First-principles data

Within r2SCAN, the (0001) facet of dhcp Co (thickness t = 6.0 Å) is found to have a magnetization M of 1.8 Bohr magnetons per atom. Within PBE, CrO₄Ti (#65) is found to have a magnetization M of 0.3 Bohr magnetons per atom. The (110) facet of AlFe (#221) (thickness t = 10.2 Å) was studied in PBE, where its magnetization M equals 0.6 Bohr magnetons per atom. Within LDA, the (110) facet of CdCoIrSi (#99) (thickness t = 6.0 Å) is found to have a magnetization M of 0.1 Bohr magnetons per atom. Fe₃Ni₂ (#12) was studied in LDA, where its magnetization M equals 1.8 Bohr magnetons per atom. Experiment gives Fe0.6Ni0.4 (alloy, Fm-3m) a saturation moment per atom of 1.673 μB (5 K, SQUID magnetometry). Within PBEsol, the (110) surface of FePt2Ni (Pmmm) (6.5 Å film) is found to have a magnetization M of 1.1 Bohr magnetons per atom. Within LDA, Fe2Co3Ni3 (Pmmm) is found to have a magnetization M of 1.4 Bohr magnetons per atom. Within rev-vdW-DF2, a sheet of CdCoCl4 (C2/m) (2 layers) is found to have a magnetization M of 0.5 Bohr magnetons per atom.